First-principles data

Task: estimate the DFT (r2SCAN) result for Nb₂CrAsTe₃ in P2₁/m, monoclinic (remark: the magnetic order is undecided).
Answer: largest atomic moment 2.97 μB, magnetisation 0.20 T, size of the spin polarisation at Fermi level 29 % and lead of parallel spins over the best other order 3 meV per magnetic atom

Task: estimate the DFT (r2SCAN) result for GaCrB in Cmcm, orthorhombic (remark: the magnetic order is undecided).
Answer: largest atomic moment 0.54 μB, magnetisation 0.00 T, size of the spin polarisation at Fermi level 0.00 % and lead of parallel spins over the best other order -2 meV per magnetic atom

Task: estimate the DFT (r2SCAN) result for Ta₄GaTe₈ in R3m, rhombohedral (remark: the magnetic order is undecided).
Answer: largest atomic moment 0.27 μB and magnetisation 0.03 T

Task: estimate the r2SCAN+rVV10 result for Rh₂Er₅Te₂ in Cmce, orthorhombic (remark: 4f moments left out; the magnetic order is undecided).
Answer: largest atomic moment 0.05 μB, magnetisation 0.04 T and size of the spin polarisation at Fermi level 11 %

Q: What does DFT (r2SCAN) give for Zr₁₁Lu₂C₁₂ in P3̄, trigonal (remark: the magnetic order is undecided)?
A: The largest atomic moment is 0.02 μB, the magnetisation is 0.01 T and the size of the spin polarisation at Fermi level is 2 %.

Q: What does DFT (r2SCAN) give for double perovskite RuGdSr₂O₆?
A: The largest atomic moment is 6.82 μB, the magnetisation is 0.00 T and the lead of parallel spins over the best other order is -34 meV per magnetic atom.

Q: What does hybrid DFT (HSE06) give for U₂MnO₆ in Immm, orthorhombic?
A: The largest atomic moment is 4.37 μB, the magnetisation is 0.00 T and the lead of parallel spins over the best other order is -6 meV per magnetic atom.

Measurements on V2CaO4 (P21/c) find an ordered moment of 1.06 μB (antiferromagnetic low-temperature phase, for V, neutron powder diffraction).
Task: estimate the r2SCAN+U result for V₂CaO₄ in P2₁/c, monoclinic.
Answer: largest atomic moment 1.50 μB, magnetisation 0.00 T and lead of parallel spins over the best other order -25 meV per magnetic atom

Task: estimate the DFT (r2SCAN) result for WNb₇Al₇MnO₃₂ in Pm, monoclinic.
Answer: largest atomic moment 3.92 μB, magnetisation 0.00 T and lead of parallel spins over the best other order -1 meV per magnetic atom

Task: estimate the DFT (r2SCAN) result for Hf₄Mg₃N₈ in R3̄m, rhombohedral (remark: the magnetic order is undecided).
Answer: largest atomic moment 0.22 μB, magnetisation 0.00 T, size of the spin polarisation at Fermi level 0.00 % and lead of parallel spins over the best other order -1 meV per magnetic atom

Task: estimate the r2SCAN+rVV10 result for Sc₂Te in C2/m, monoclinic (remark: the magnetic order is undecided).
Answer: largest atomic moment 0.25 μB, magnetisation 0.00 T, size of the spin polarisation at Fermi level 0.00 % and lead of parallel spins over the best other order -2 meV per magnetic atom

Task: estimate the DFT (r2SCAN) result for NaLa4Pd15 in P4/mmm (remark: the magnetic order is undecided).
Answer: largest atomic moment 0.25 μB, magnetisation 0.02 T, size of the spin polarisation at Fermi level 14 % and lead of parallel spins over the best other order 0.0 meV per magnetic atom